Calculated properties

formula & symmetry & case & theory & remark & result & measured \\
\hline
SrLa4Mg & P4/mmm & - & GGA-PBEsol & - & average DOS within approximately ±0.2 eV of the Fermi level 1.234 states/eV per atom; VRH shear modulus G 14.26 GPa; Young's modulus E in the Hill approximation 35.87 GPa; elastic stiffness c11 43.50 GPa; elastic stiffness c12 8.62 GPa; elastic stiffness c13 20.97 GPa & - \\
Cu3Au-type PtNi$_{3}$ & - & ISPIN = 1 & GGA-PBEsol & - & average volume per atom 12 Å3/atom & - \\
magnesium metagermanate (MgGeO$_{3}$) & P2$_{1}$/m & - & HSE06+D3 & - & average volume per atom 12 Å3/atom & MgGeO3 (C2/c): volume 10.88 Å³/atom (293 K, diffraction) \\
PbBiSbB$_{2}$O$_{7}$ & R3 & constrained to the BaBiSbB$_{2}$O$_{7}$ lattice & RS-DDH & - & calculated E$_{g}$ (direct) 4.238 eV & - \\
ditellurium iodide (Te$_{2}$I) & C2/m & - & PBEsol+D3 & doubtful: the gap is so narrow that the bands may be crossed or inverted & calculated band-gap energy 0.1 eV & Te2I (phase not stated): band gap 0.69 eV (single crystal, thermal gap from conductivity, electrical conductivity vs temperature) \\
Ca3Mn2N4 & C2/m & no spin & WC & - & calculated band-gap energy 0.0 eV & - \\
SrNiPdGe & P-6m2 & - & SevenNet-0 (machine-learned potential) & - & elastic stiffness c44 13.28 GPa; VRH Poisson's ratio 0.337; polycrystalline longitudinal sound velocity 3.819 km s⁻¹; isotropic aggregate V$_{S}$ 1.892 km s⁻¹; elastic Debye temperature θ$_{D}$ 229.8 K & - \\
C$_{26}$H$_{16}$ & P$\bar{1}$ & external pressure of 1 GPa & rVV10 & doubtful: the cell isn't fully relaxed & lowest ω$_{opt}$(Γ) (< 0 if imaginary) 53.98 cm^-1 & - \\
In$_{2}$Ga$_{3}$P$_{4}$Sb & R3m & - & BEEF-vdW & - & average volume per atom 25 Å3/atom & - \\
C$_{30}$H$_{15}$IN$_{9}$ & P1 & external pressure of 1 GPa & rVV10 & - & calculated band-gap energy 0.0 eV & - \\
Zn$_{3}$GaFeO$_{6}$ & R3m & constrained to the Zn$_{3}$InFeO$_{6}$ lattice & EV93 & - & average DOS within approximately ±0.4 eV of the Fermi level 0.291 states/eV per atom; DOS spin polarization near E$_{F}$ -49.47 %; max. atomic spin moment m$_{s}$ 2.519 Bohr magnetons & - \\
VRuCo$_{2}$ & P4/mmm & - & r²SCAN & - & average DOS within approximately ±0.2 eV of the Fermi level 0.900 states/eV per atom; Fermi velocity averaged over the Fermi surface 3.449 10⁵ m/s; VRH shear modulus G 148.1 GPa; Young's modulus E in the Hill approximation 377.9 GPa; elastic stiffness c11 396.8 GPa; elastic stiffness c12 247.9 GPa & - \\
GdZnSi & P$\bar{6}$m2 & - & HISS & - & calculated band-gap energy 0.0 eV & - \\
GaBN$_{2}$ & Aem2 & external pressure of 2 GPa & rev-vdW-DF2 & - & calculated E$_{g}$ (direct) 3.312 eV & - \\
TaNi4 & R-3m & - & LDA & - & total magnetic moment per atom 0.3 μ_B/atom & - \\
C$_{10}$H$_{10}$FeN$_{4}$O$_{10}$ & P$\bar{1}$ & external pressure of 1.5 GPa & HSE06 & - & conduction-band effective mass 2.88 mₑ & - \\
MgTi3Fe4 & R-3m & - & EAM (force field) & - & VRH shear modulus G 49.19 GPa; Young's modulus E in the Hill approximation 132.0 GPa; elastic stiffness c11 229.9 GPa; elastic stiffness c12 105.0 GPa; elastic stiffness c13 81.59 GPa; elastic stiffness c33 252.7 GPa & - \\
Mg$_{2}$AlBiO$_{6}$ & R3 & -0.8% equibiaxial strain in (0001) & GGA-PBEsol & - & average volume per atom 11 Å3/atom & - \\
cesium sodium scandium chloride double perovskite & - & - & HSE06 & doubtful & hole effective mass m$_{h}$* harmonically averaged over directions 1.802 mₑ & - \\
strontium titanate (SrTiO$_{3}$) & Amm2 & - & MGGAC & doubtful & hole effective mass m$_{h}$* harmonically averaged over directions 1.155 mₑ & - \\
MoRu$_{3}$NiSi$_{7}$ & Pmm2 & - & GGA-PBEsol & - & average DOS within approximately ±0.4 eV of the Fermi level 0.458 states/eV per atom & - \\
Sr$_{2}$Bi$_{2}$O$_{7}$ & C2/m & constrained to the Sr$_{2}$V$_{2}$O$_{7}$ lattice & GGA-PBEsol & - & conduction-band effective mass 0.31 mₑ & - \\
KTlI$_{2}$ & R$\bar{3}$m & external pressure of 2 GPa & vdW-DF-cx & - & conduction-band effective mass 0.37 mₑ & - \\
tungsten disilicide (WSi$_{2}$) & Pnma & -1.6% equibiaxial strain in (001) & mBEEF & - & average DOS within approximately ±0.4 eV of the Fermi level 0.101 states/eV per atom & - \\